BiSeCl (Pnma), (010) surface, 8.3 Å film
functional: HSE06@PBE
calculated band gap: 2.83 eV

rhombohedral Al4GaInN6 (R3)
functional: HSE06@PBE
calculated band gap: 3.70 eV

orthorhombic SnAg2BaS4(010) slab (I222), 10.7 Å film
functional: r2SCAN+rVV10
calculated band gap: 1.56 eV
experimental value: bulk SnAg2BaS4 (orthorhombic, I222): band gap 1.77 eV (single crystal)

monoclinic NbTiGe2Si2 (C2)
functional: DFT-r2SCAN
calculated band gap: 0.00 eV

monoclinic Cr3NbC4(100) slab (C2/m), 14.4 Å film
functional: DFT-PBE
calculated band gap: 0.00 eV

rhombohedral GaInS3 (R3c)
functional: PW91
calculated band gap: 0.38 eV
experimental value: GaInS3 (P61): band gap 2.73 eV (imaging spectroscopic ellipsometry)

Li2AgCd, (100) film, about 11 Å thick ({110} on the underlying cubic axes)
functional: DFT-PBEsol
calculated band gap: 0.00 eV

monoclinic Te8S(100) slab (C2), 3.7 Å film
functional: HSE06@PBE
calculated band gap: 1.65 eV

trigonal Zn2SeTe(11-20) slab (P3m1), 4.1 Å film
functional: DFT-PBEsol
calculated band gap: 2.73 eV
experimental value: bulk ZnSe0.5Te0.5 (alloy, F-43m): band gap 2.3 eV

BaSrHf2O6 (P4/mmm)
functional: HSE03
calculated band gap: 4.90 eV

fluorite-type cobalt disilicide(111) slab (Fm-3m), 18.4 Å film
functional: DFT-PBEsol
calculated band gap: 0.00 eV

zinc-blende SiGe (F-43m), (110) surface, 21.8 Å film, hydrogen-capped
functional: optB86b-vdW
calculated band gap: 0.82 eV
experimental value: Si0.5Ge0.5 (alloy, amorphous): optical gap 1.43 eV (film, hydrogenated a-Si,Ge:H, about 50 at.% Ge, magnetron sputtered, Tauc plot)

hexagonal Nb3Te4 (P63/m)
functional: r2SCAN+rVV10
calculated band gap: 0.00 eV
experimental value: band gap 0 eV (Nb3Te4 type, a metal, no gap)

θ-alumina(100) slab, 11.6 Å film
functional: BLYP
calculated band gap: 4.50 eV
experimental value: bulk Al2O3 (θ, C2/m): band gap 7.4 eV

monoclinic InAl7N4P4 (Cm)
functional: DFT-HSE06
calculated band gap: 1.13 eV

rhombohedral AlYN2 (R3m)
functional: DFT-HSE06
calculated band gap: 2.90 eV